Simulation summary

crystal	space group	case	functional	result	experiment
TiSnVS₆	P-31c	-	DFT (LDA)	net spin moment 0.05 μB per atom	-
Al4B3P7	Imm2	-	DFT (PBEsol)	effective mass of electrons 0.36 m_e	-
Sr₆IrO	P-31m	-	SevenNet-l3i5 (machine-learned potential)	V/N 39.4 Å³/atom	-
chalcopyrite CdGeP2	I-42d	+2.4% biaxial strain in the (110) plane, other dimensions held	HLE17	optical transition energy (median) 3.925 eV	-
La₂RhPdB₂N₂	C222	-	r2SCAN+D3(BJ)-ATM	V/N 14.1 Å³/atom	-
Ca₃Hg₂As₄	C2/m	-	DFT (PBEsol)	V/N 23.1 Å³/atom	-
NiRh₃Co₄	P4mm	under uniaxial strain of -2.25% in the [110] direction	DFT (r2SCAN)	net spin moment 1.29 μB per atom	-
VRuPdSi₃	Pmm2	-	hybrid DFT (HSE06)	calculated bandgap energy 0.00 eV	-
Ti₃Ni₄	R-3	at 3 GPa	DFT (r2SCAN)	ΔV/V0 -1.595 %	-
2H-SiC	P63mc	started as wurtzite	MACE-MPA-0 (machine-learned potential)	V/N 10.6 Å³/atom	volume 10.34 Å³/atom (diffraction)
ZrMo₂SnSe₈	P2/m	at 1 GPa	v2-sregTM	density of electronic states g(E) within roughly 0.4 eV on either side of the Fermi level 0.435 states/eV per atom	-
AgInSe₂	R-3m	-	DFT (PBEsol)	V/N 21.7 Å³/atom	AgInSe2 (I-42d): volume 27.00 Å³/atom (diffraction)